DFT results

Crystal, Symmetry, Case, Functional, Result, measured
tetragonal Mn2Pd5Cu, "I4/mmm, no. 139", "Co replacing Cu (Co_Cu), 1 in every 4 substituted", PBEsol, ΔE_sub 0.81 eV, -
InGa4P4Sb, Imm2, "(100) surface, 7.9 Å film", HISS, computed VBM–CBM gap 2.02 eV, -
hexagonal Ti2Si, "P63/mmc, no. 194", "(10-10)-oriented surface, film 15.2 angstroms in thickness", LDA, E_vac − EF 4.10 eV, -
orthorhombic Ca2MgCu3Sn4, "C222, no. 21", -, r2SCAN, average DOS within approximately ±0.4 eV of the Fermi level 0.347 states/eV per atom, -
orthorhombic BeZn3S2Se2, "Cmm2, no. 35", "neutral Zn monovacancy (V_Zn) (site 2 of 2), 32-atom simulation cell, with respect to the elemental phases", r2SCAN+D3(BJ)-ATM, energy of formation 4.00 eV, -
orthorhombic SrCaIr2In8, "Pmm2, no. 25", -, PBEsol, formation enthalpy -0.38 eV/atom, -
tetragonal Pd5CuAs, "P4/mmm, no. 123", "neutral Pd monovacancy (V_Pd) (11-fold site), 28-atom host supercell", AM05, average DOS within approximately ±0.4 eV of the Fermi level 0.628 states/eV per atom, -
Mn2Ga5, P4/mbm, -, r2SCAN, net spin moment 0.74 μB per atom, saturation moment per atom = 0.3871 μB (magnetisation measurement)